Computed values

We ran revTPSS on Mg2Si (magnesium silicide) in Fm-3m (remark: doubtful: the gap is so narrow that the bands may be crossed or inverted) and found that its calculated band gap is 0.1 eV. In experiments on it, the band gap is 0.77 eV (cubic). We ran MVS on RbMg4P2Bi in P4/mmm and found that its calculated lowest direct band-gap energy E_dir is 1.690 eV. We ran HSE06 hybrid DFT on MoTi2Nb3 in Amm2 (same cell size and shape as Nb3W2Mo) and found that its DOS near EF (about ±0.2 eV) is 1.139 states/eV per atom. When ZnCd3Se4 in Amm2 ([010]–[100] shear strain: +1.2%) is calculated with DFT (PBEsol) (remark: without LO-TO splitting), the top zone-centre optical mode is 195 1/cm. When Li2TiF6 in P-31m is calculated with r²SCAN+D3(BJ), the frequency of the lowest Γ-point optical mode (negative values denote imaginary frequencies) is 184.4 1/cm, the average high-frequency dielectric constant is 2.476, the long-wavelength index of refraction (isotropic average) is 1.574 and the optical birefringence (extraordinary minus ordinary) is 0.013. When AgRh2Ru in P4/mmm is calculated with r2SCAN meta-GGA, the average volume per atom is 15 Å³/atom. When PtCoSi4 in P4/mmm is calculated with HSE06 hybrid DFT, the average volume per atom is 14 Å³/atom. When zinc-blende GaN in F-43m (-1% biaxial strain in the (110) plane) is calculated with rMS-RPBEl, the average volume per atom is 11 Å³/atom. When unstrained GaN (P63mc) is measured, the volume is 11.52 Å³/atom (diffraction). When Ag4PdSr in P-6m2 (same cell size and shape as SrPdCu4) is calculated with HSE12s, the DOS near EF (about ±0.2 eV) is 0.245 states/eV per atom. When GaGe2P in I-42d is calculated with DFT-LDA (remark: doubtful: it includes the strain energy of another functional's geometry), the formation energy from the elements is 0.0 eV per atom. We ran DFT (PBEsol) on Sc6As2PS3 in C2/m and found that its DOS near EF (about ±0.4 eV) is 0.383 states/eV per atom. When In2Si2S3O3 in P1 is calculated with DFT (PBEsol), the effective mass of electrons is 0.53 mₑ. We ran DFT (PBEsol) on Mn4ZrTa in F-43m and found that its net spin moment is 0.5 μB per atom. When Sn3Ge2Si3 in P3m1 (at 0.5 GPa) is calculated with r2SCAN meta-GGA, the average volume per atom is 26 Å³/atom. We ran r2SCAN meta-GGA on GeCu2O4 in Fddd (+1% equibiaxial strain in (110)) and found that its average volume per atom is 11 Å³/atom. When A15 IrMo3 (at 5 GPa) is calculated with MACE-MPA-0 (machine-learned potential) (remark: without LO-TO splitting), the top zone-centre optical mode is 187 1/cm.